zirconium titanate [Pmc21] by WC => theoretical largest energy gap near the Fermi level 2.797 eV, theoretical occupied-unoccupied gap 2.797 eV [experiment: ZrTiO4 (alloy, Pbcn): band gap = 3.65 eV (diffuse reflectance at room temperature)]